First-principles data

crystal	symmetry	observed	method	V/N [Å3/atom]
LaOS	Cmce	volume 19.43 Å³/atom (diffraction)	HSE06	19.4